Task: estimate the r2SCANh result for Ba$_{3}$Dy$_{2}$P$_{4}$S$_{16}$ (#60) (remark: 4f levels left out).
Answer: calculated least direct gap 3.41 eV

Task: estimate the MS2 result for BaZnF4 (Cmc21).
Answer: lattice constant a 4.211 Å, lattice constant b 14.500 Å and lattice constant c 5.827 Å
When it is measured, a = 4.197, b = 14.546, c = 5.839 Å (295 K, diffraction, on the paper's own axes).

Task: estimate the DFT-PBEsol result for stannite-type Cu$_{2}$ZnGeSe$_{4}$.
Answer: volume 21 Å³ per atom
Experimentally, Cu2ZnGeSe4 (I-42m) has a volume of 21.73 Å³/atom (diffraction).

Task: estimate the DFT-PBEsol result for K$_{3}$Cr$_{2}$P$_{3}$S$_{12}$ (#14) (remark: in its own antiferromagnetic order).
Answer: magnetic moment 0.0 μB per atom

Q: What does r2SCAN+D4 give for MgAl$_{2}$O$_{4}$ spinel (remark: the highest polar mode's)?
A: The TO phonon at Γ is 683 cm⁻¹.

Task: estimate the optB86b-vdW result for CrBr3 (R-3).
Answer: lattice constant a 6.324 Å and lattice constant c 18.248 Å
As measured, CrBr3 (R-3) has a = 6.26 Å (hR8).

Task: estimate the QSGW result for wurtzite CdSe (#186) (using the r2SCAN-rVV10 relaxed structure).
Answer: calculated band gap 2.3 eV
As measured, it has a band gap of 1.7 eV (bulk).

Q: What does optB86b-vdW give for cubic AlAs (remark: without LO-TO splitting)?
A: The highest zone-center phonon is 351 cm⁻¹.
In the lab, it shows a highest zone-centre phonon of 363 cm⁻¹ (zinc blende, Raman).